[HSEsol] Cu3SnP7 (space group P21/m, monoclinic): computed E_g (direct) = 1.14 eV, mass density = 4.61 g cm⁻³, energy relative to competing phases = 10 meV/atom
[HSE06 hybrid DFT] barium hexathiohypodiphosphate (Ba2P2S6) (space group P21/c, monoclinic): computed E_g (direct) = 4.25 eV, computed E_g^SOC = 4.25 eV, mass density = 3.29 g cm⁻³, energy relative to competing phases = -63 meV/atom; vs measured: band gap = 4.3 eV (powder, 295 K, UV-vis diffuse reflectance)
[HSE06 hybrid DFT] half-Heusler YNiBi: computed E_g (direct) = 1.19 eV
[HSE06 hybrid DFT] KBaRhH6 (space group F-43m): computed E_g (direct) = 4.32 eV
[HSE06 hybrid DFT] SmMoO4Br (space group C2/m, monoclinic) (remark: 4f levels left out): computed E_g (direct) = 3.15 eV, computed E_g^SOC = 2.73 eV
[HSE06 hybrid DFT] stannite copper cadmium germanium selenide: computed E_g (direct) = 0.93 eV, computed E_g^SOC = 0.85 eV, mass density = 5.58 g cm⁻³, energy relative to competing phases = -13 meV/atom; vs measured: band gap = 1.2 eV (tetragonal stannite, single crystal, 300 K, optical absorption), band gap = 1.2 eV (α, stannite type), density = 5.707 g/cm³ (stannite, 300 K, X-ray)
[HSE06 hybrid DFT] Ho3GaO6 (space group Cmc21, orthorhombic) (remark: 4f levels left out): computed E_g (direct) = 5.49 eV, computed E_g^SOC = 5.35 eV
[HSE06+D3] Al4SnSb2Te (space group I-42m): computed E_g (direct) = 1.69 eV, computed E_g^SOC = 1.37 eV, mass density = 4.35 g cm⁻³, energy relative to competing phases = 57 meV/atom